With DFT-HSE06, we obtain for thortveitite-type Sc2Ge2O7 (ε_biax = +1.5% in the (100) plane) an a-axis length of 6.458 angstrom, a cell parameter along the b axis of 8.850 angstrom, a unit cell dimension c of 4.997 angstrom, a mass density of 4.147 g/cm³, a mean nearest-neighbour distance of 1.809 angstrom and a d_min(Ge–first shell) of 1.724 angstrom.
Calculations on Be4Si3CN8 [No. 5] with DFT-r2SCAN yield an a-axis length of 8.741 angstrom, a cell parameter along the b axis of 6.734 angstrom, a unit cell dimension c of 5.602 angstrom, a mass density of 3.143 g/cm³, a mean nearest-neighbour distance of 1.636 angstrom and a β (conventional cell) of 128.5 deg.
With DFT-r2SCAN, we obtain for Ir2Ni [P-3m1] an a-axis length of 2.680 angstrom, a unit cell dimension c of 6.356 angstrom, a mass density of 18.61 g/cm³, a mean nearest-neighbour distance of 2.577 angstrom, a d_min(Ni–first shell) of 2.577 angstrom and a longest center-to-vertex distance in the Ni coordination polyhedron of 2.680 angstrom.
With DFT-r2SCAN, we obtain for InTe [Fm-3m] an a-axis length of 6.229 angstrom, a mass density of 6.662 g/cm³, a mean nearest-neighbour distance of 3.114 angstrom, a d_min(In–first shell) of 3.114 angstrom and a longest center-to-vertex distance in the In coordination polyhedron of 3.114 angstrom. Measurements on it find a = 6.18 Å (cubic rocksalt, 300 K, powder X-ray diffraction). Measurements on InTe (I4/mcm) find a density of 6.29 g/cm³ (298 K).
With DFT-r2SCAN, we obtain for GeSi7C2 [No. 160] (under 6 GPa pressure) an a-axis length of 3.500 angstrom, a unit cell dimension c of 44.09 angstrom, a mass density of 3.123 g/cm³, a mean nearest-neighbour distance of 2.094 angstrom, a d_min(C–first shell) of 1.879 angstrom and a longest center-to-vertex distance in the C coordination polyhedron of 2.107 angstrom.
Calculations on YW5 [P2/m] with DFT-r2SCAN yield an a-axis length of 4.530 angstrom, a cell parameter along the b axis of 4.590 angstrom, a unit cell dimension c of 5.462 angstrom, a mass density of 16.20 g/cm³, a mean nearest-neighbour distance of 2.752 angstrom and an Y–neighbour distance averaged over the 14 closest atoms of 3.023 angstrom.
With DFT-r2SCAN, we obtain for Ga3Al2N4P [Cm] (-1% biaxial strain in the (010) plane) an a-axis length of 10.75 angstrom, a cell parameter along the b axis of 3.303 angstrom, a unit cell dimension c of 7.965 angstrom, a mass density of 4.761 g/cm³, a mean nearest-neighbour distance of 1.956 angstrom and a d_min(P–first shell) of 2.230 angstrom.
Calculations on L12 VCo3 with DFT-r2SCAN yield an a-axis length of 3.476 angstrom, a mass density of 9.005 g/cm³, a mean nearest-neighbour distance of 2.458 angstrom and a V–neighbour distance averaged over the 12 closest atoms of 2.458 angstrom. In experiments on VCo3 (Pm-3m), a = 3.562 Å (polycrystal, X-ray diffraction).